DFT results

Compound	Symmetry	Case	Method	Remark	Result	experimental value
GeSi2N4	Cc, #9	+1.6% uniaxial deformation along [100], cell otherwise fixed	DFT-PBE	-	mean distance to the nearest neighbour 1.771 Å; shortest distance from Si to its first shell of neighbours 1.737 Å; longest distance from Si to its first shell of neighbours 1.797 Å	-
ordered AlP0.2As0.8	R3m, #160	-	r2SCAN+D3(BJ)	doubtful: it includes the strain energy of another functional's geometry	formation energy -0.62 eV/atom	-
B2NP	R-3m, #166	-	DFT (LDA)	-	volume 7.5 Å³/atom	-
w-BN	P63mc	-	optB88-vdW	-	volume 6.1 Å³/atom	BN (F-43m): volume = 5.91 Å³/atom (diffraction)
Lu2ScAlO6	P4/mmm	-	MACE-MPA-0 (machine-learned potential)	-	volume 11.2 Å³/atom	-
ordered Hg0.5Cd0.5S0.75Se0.25	P3m1, #156	-1.5% biaxial (11-20) strain at constant perpendicular cell length	DFT-PBEsol	-	energy relative to the unstrained cell 5.212 meV/atom; mean in-plane stress, positive in tension -2.030 GPa	-
ZnTe	P6_3/mmc, #194	-	AM05	-	density of states within about 0.2 eV of the Fermi level 0.273 states/eV per atom; mean Fermi velocity 5.473 10⁵ m/s; energy relative to the zinc blende structure 282.4 meV/atom	-
BAlN2	Pmn21	-	DFT-PBEsol	-	density 3.415 g/cm³; mean distance to the nearest neighbour 1.636 Å; lattice constant a 2.821 Å; lattice constant b 5.044 Å; lattice constant c 4.498 Å; mean distance from the B site to its 4 nearest neighbours 1.636 Å	-